Simulation summary

Zn$_3$Cd$_4$SeTe$_6$ (space group Cm, No. 8)
functional: GGA-PBEsol
V/N: 30.5 A^3/atom

Zr5Te2Se2 (space group C2/m), -1% biaxial strain in the (100) plane
functional: GGA-PBE
electronic DOS in a window of about ±0.2 eV centered on the Fermi energy: 0.628 states/eV per atom
total energy per atom referenced to zero strain: 1.690 meV/atom
mean biaxial stress (tension positive): -1.175 GPa

rock-salt AgBr (space group Fm-3m), started as P21/m
functional: PET-OMAD-S (machine-learned potential)
V/N: 22.9 A^3/atom
expt.: volume 24.04 Å³/atom (diffraction)

LiCuS2 (space group Pnnm), -1.5% biaxial strain in the (010) plane
functional: GGA-PBEsol
calculated minimum direct band gap: 0.884 eV

Ru$_2$Ir$_2$Cu$_3$Al$_7$ (space group P4mm, No. 99), -1.2% (100) biaxial strain
functional: GGA-PBE
V/N: 13.3 A^3/atom

ordered Sc$_{0.6}$In$_{0.4}$N (space group R$\bar{3}$m, No. 166), +1.5% (0001) biaxial strain
functional: PET-MAD-S 1.6 (machine-learned potential)
V/N: 12.1 A^3/atom

KBaTi$_2$O$_6$ (space group P4/mmm, No. 123), +0.8% (001) biaxial strain
functional: LDA
V/N: 12.2 A^3/atom

YAl4N5 (space group R-3m), +2% biaxial strain in the (10-10) plane, other dimensions held
functional: GGA-PBE
total energy per atom referenced to zero strain: 12.61 meV/atom
mean biaxial stress (tension positive): 10.18 GPa

O3-type NaVS$_2$
functional: GGA-PBE
formation enthalpy: -1.04 eV per atom

CoPd$_2$Si$_6$ (space group P$\bar{3}$m1, No. 164)
functional: RPBE
remark: doubtful: it includes the strain energy of another functional's geometry
formation enthalpy: -0.18 eV per atom

ordered InTe$_{0.5}$Se$_{0.5}$ (space group R3m, No. 160)
functional: LDA
formation enthalpy: -0.39 eV per atom

BaSrNb2O6 (space group Fm-3m)
functional: GGA-PBEsol
V/N: 13.3 A^3/atom

WO$_2$Br$_2$ (space group Pmma, No. 51), uniaxial [100] strain of -1%
functional: rev-vdW-DF2
unit cell dimension a: 7.469 angstrom
unit-cell edge length b: 8.544 angstrom
lattice parameter c: 3.897 angstrom
ρ: 5.017 g/cm^3
mean nearest-neighbour (NN) spacing: 2.080 angstrom
min. O–1NN distance: 1.778 angstrom

MnCoNi6 (space group P4/mmm)
functional: GGA-PBE
V/N: 11.2 A^3/atom

Mo$_2$CoPdSi$_2$ (space group R$\bar{3}$m, No. 166)
functional: LDA
formation enthalpy: 0.26 eV per atom

HfZrN2 (space group P4/nmm)
functional: PW91
electronic DOS in a window of about ±0.4 eV centered on the Fermi energy: 0.306 states/eV per atom